Calculated properties

* strontium-doped Hf₀.₅Zr₀.₅O₂ in the polar Pca2_1 phase, Sr on 3.12% of cation sites with compensating V_O on 1.56% of O sites, (001) layer biaxially strained by 0%, one Zr₁₆Hf₁₅SrO₆₃ quasirandom cell, no configurational averaging: r2SCAN (remark: not checked against measurements) unit-cell parameter a 5.278 Å, unit-cell dimension along the b axis 5.057 Å, unit-cell parameter c 5.102 Å
* layered hexagonal (held flat) GaN with B on 8.33% of the cation sites, clamped to the wurtzite phase's (0001) plane at +3% biaxial strain, one quasi-random Ga44B4N48 cell: PBEsol (remark: not checked against measurements) unit-cell parameter a 3.224 Å, unit-cell parameter c 4.921 Å
* anatase TiO₂:Al,Li (1 Al replacing Ti, 1 interstitial Li, 8-formula-unit cell), space group P222, fully optimized lattice, most stable atomic arrangement found, axes referred to ideal anatase with a ≤ b: r2SCAN+rVV10 (remark: not checked against measurements) cell parameter a 3.788 Å, length of lattice vector b 3.788 Å, c-axis length 9.388 Å, volume per f.u. 33.67 Å^3, largest departure of a unit-cell angle from 90° 0.2 °
* PbTiO₃ perovskite, (001)-oriented film under +2% biaxial strain, Amm2 phase, pseudocubic axes with a ≤ b: PBEsol (remark: not checked against measurements) cell parameter a 4.071 Å, length of lattice vector b 4.071 Å, c-axis length 3.826 Å, volume per f.u. 63.39 Å^3, average cation–anion–cation bond angle between linked octahedra 165.0 °
* Pca2₁ ZrO₂ with Sr on 3.12% and W on 3.12% of the cation sites, zero stress, one Zr₃₀SrWO₆₄ special quasirandom structure (SQS): r2SCAN (remark: not checked against measurements) unit-cell parameter a 5.303 Å, unit-cell dimension along the b axis 5.086 Å, unit-cell parameter c 5.114 Å
* charge-compensated Y/Gd co-doped polar orthorhombic ZrO₂ (Pca2_1) with Y on 6.25% and Gd on 6.25% of cation sites and vacancies on 3.12% of O sites, zero stress, one Zr₂₈Y₂Gd₂O₆₂ special quasirandom structure (SQS): r2SCAN (remark: not checked against measurements; a more distorted form of the stress-free polar phase is lower) unit-cell parameter a 5.303 Å, unit-cell dimension along the b axis 5.117 Å, unit-cell parameter c 5.172 Å
* zinc-blende Ge₀.₅Si₀.₅, chemically ordered configuration: PBEsol a-axis lattice constant 5.560 Å
* rock-salt AlN co-doped with 25 at.% Mg and 25 at.% Hf (cation basis), zero stress, one Al₂₄Mg₁₂Hf₁₂N₄₈ special quasirandom structure (SQS): r2SCAN (remark: not checked against measurements) unit-cell parameter a 4.279 Å
* wurtzite Al0.83Sc0.17N with In on 12.5% of the cation sites, stress-free, one quasi-random Al34Sc8In6N48 cell: LDA (remark: not checked against measurements) unit-cell parameter a 3.207 Å, unit-cell parameter c 5.065 Å
* wurtzite AlN with Ca on 12.5% of the cation sites and Sn on 12.5% of the cation sites, stress-free, one quasi-random Al36Ca6Sn6N48 cell: LDA (remark: not checked against measurements) unit-cell parameter a 3.217 Å, unit-cell parameter c 5.109 Å
* periodic (100) heterostructure of rutile-structured TiO₂ and ZrO₂, monoclinic Pc, 2:2 cation planes per period, zero-stress geometry, ideal rutile frame: LDA (remark: not checked against measurements) cell parameter a 4.679 Å, length of lattice vector b 4.668 Å, c-axis length 3.119 Å, volume per f.u. 34.07 Å^3, largest departure of a unit-cell angle from 90° 0.2 °
* perovskite CaTiO₃ with 1 Y and 1 Nb both substituting for Ti per 8 formula units, stress-free P1 cell, most stable ordering found, pseudocubic frame with a ≤ b ≤ c: r2SCAN+rVV10 (remark: not checked against measurements) cell parameter a 3.860 Å, length of lattice vector b 3.868 Å, c-axis length 3.884 Å, volume per f.u. 57.96 Å^3, average cation–anion–cation bond angle between linked octahedra 150.6 °, largest departure of a unit-cell angle from 90° 1.4 °
* h-BN-like Al₀.₇₅Sc₀.₂₅N with 8.33% La substitution on the cation sublattice, layers constrained to be planar, +1% biaxial strain relative to the wurtzite phase's (0001) plane, one Al₃₂Sc₁₂La₄N₄₈ SQS cell: LDA (remark: not checked against measurements) unit-cell parameter a 3.304 Å, unit-cell parameter c 4.542 Å
* GaN with dual cation substitution by Mg (25%) and Ti (25%) in the layered-hexagonal (h-BN-type) phase, layers held planar, zero stress, one Ga₂₄Mg₁₂Ti₁₂N₄₈ special quasirandom structure (SQS): PBEsol (remark: not checked against measurements) unit-cell parameter a 3.426 Å, unit-cell parameter c 4.423 Å
* Heusler YAu2In [Fm-3m]: PBEsol a-axis lattice constant 6.886 Å; vs measured: a = 6.893 Å (diffraction)
* TiO₂:La,F (rutile, 2 La_Ti + 2 F_O in 8 f.u.), lowest in energy of the arrangements tried, relaxed to σij = 0, P1 space group, indexed on the ideal rutile cell with a ≤ b: LDA (remark: not checked against measurements; the rutile cell is partly reconstructed) cell parameter a 5.148 Å, length of lattice vector b 5.151 Å, c-axis length 2.948 Å, volume per f.u. 37.88 Å^3, largest departure of a unit-cell angle from 90° 13.9 °
* wurtzite AlN with Zn on 4.17% of the cation sites and V on 2.08% of the cation sites, stress-free, one quasi-random Al45Zn2VN48 cell: PBEsol (remark: not checked against measurements) unit-cell parameter a 3.121 Å, unit-cell parameter c 4.993 Å
* cassiterite (tin dioxide): r2SCAN a-axis lattice constant 4.765 Å, c-axis length 3.207 Å; vs measured: a = 4.737, c = 3.186 Å (rutile, 298 K)
* wurtzite AlN alloyed with In at 16.7% of cation sites, where In-containing and In-free basal cation planes alternate, relaxed lattice, Al₄₀In₈N₄₈ simulation cell: LDA (remark: not checked against measurements) unit-cell parameter a 3.153 Å, unit-cell parameter c 5.084 Å
* Heusler ZnNi₂Ge: RPBE a-axis lattice constant 5.875 Å
* wurtzite AlN with Lu on 33.3% of the cation sites, (0001) film at -1% biaxial strain, one quasi-random Al32Lu16N48 cell: r2SCAN+rVV10 (remark: not checked against measurements) unit-cell parameter a 3.278 Å, unit-cell parameter c 5.167 Å
* Pt₂Li [Fd-3m]: r2SCAN a-axis lattice constant 7.380 Å; vs measured: a = 7.6 Å (diffraction)
* wz-GaN with a cation-site La concentration of 16.7%, (0001) layer biaxially strained by 0%, one Ga₄₀La₈N₄₈ quasirandom cell, no configurational averaging: r2SCAN (remark: not checked against measurements) unit-cell parameter a 3.322 Å, unit-cell parameter c 5.344 Å
* germanium telluride (GeTe) [R3m], polar rhombohedral structure: PBEsol a-axis lattice constant 4.164 Å, c-axis length 10.444 Å
* NiLuC₂ [Amm2]: PBEsol (remark: the lattice has imaginary phonons at 295 K in one or more functionals) a-axis lattice constant 3.4145 Å, length of lattice vector b 4.4539 Å, c-axis length 5.8803 Å; vs measured: a = 3.447, b = 4.473, c = 5.979 Å (orthorhombic CeNiC2-type, Amm2 setting, powder XRD, on the paper's own axes)
* rutile TiO₂ with 4 Ti replaced by La and 2 oxygen vacancies in a supercell of 8 formula units, lowest arrangement found, stress-free, space group Cc, the ideal rutile cell's axes a ≤ b: PBEsol (remark: not checked against measurements; the rutile cell is probably only metastable; the rutile cell is partly reconstructed) cell parameter a 4.841 Å, length of lattice vector b 4.841 Å, c-axis length 3.312 Å, volume per f.u. 38.48 Å^3, largest departure of a unit-cell angle from 90° 7.2 °
* Ca/Ta co-doped zinc-blende AlN (8.33% Ca and 4.17% Ta, as fractions of cation sites), zero stress, one Al₄₂Ca₄Ta₂N₄₈ special quasirandom structure (SQS): r2SCAN (remark: not checked against measurements) unit-cell parameter a 4.462 Å
* rutile TiO2, (101) film clamped to the lattice of WO2, space group P1, the ideal rutile cell's axes: LDA (remark: not checked against measurements) cell parameter a 4.620 Å, length of lattice vector b 4.860 Å, c-axis length 2.886 Å, volume per f.u. 32.34 Å^3, largest departure of a unit-cell angle from 90° 3.3 °
* lead-doped ZrO₂ in the polar Pca2_1 phase, Pb on 9.38% of cation sites with compensating V_O on 4.69% of O sites, zero stress, one Zr₂₉Pb₃O₆₁ special quasirandom structure (SQS): r2SCAN+rVV10 (remark: not checked against measurements) unit-cell parameter a 5.319 Å, unit-cell dimension along the b axis 5.052 Å, unit-cell parameter c 5.146 Å
* TiO₂ (structure type: anatase), pseudomorphic (001) layer, biaxial strain ε∥ = +0.5%, I41/amd, indexed on the ideal anatase cell with b ≥ a: r2SCAN+rVV10 (remark: not checked against measurements) cell parameter a 3.794 Å, length of lattice vector b 3.794 Å, c-axis length 9.459 Å, volume per f.u. 34.04 Å^3
* Ruddlesden-Popper phase Ca₃Hf₂O₇, (001) film at 0% biaxial strain, space group Cmc21, the ideal Ruddlesden-Popper cell's axes a ≤ b: LDA (remark: not checked against measurements) cell parameter a 3.966 Å, length of lattice vector b 3.966 Å, c-axis length 19.483 Å, volume per f.u. 153.20 Å^3, average cation–anion–cation bond angle between linked octahedra 146.2 °
* GaN with dual cation substitution by Mg (25%) and Hf (25%) in the layered-hexagonal (h-BN-type) phase, layers held planar, zero stress, one Ga₂₄Mg₁₂Hf₁₂N₄₈ special quasirandom structure (SQS): PBEsol (remark: not checked against measurements) unit-cell parameter a 3.503 Å, unit-cell parameter c 4.520 Å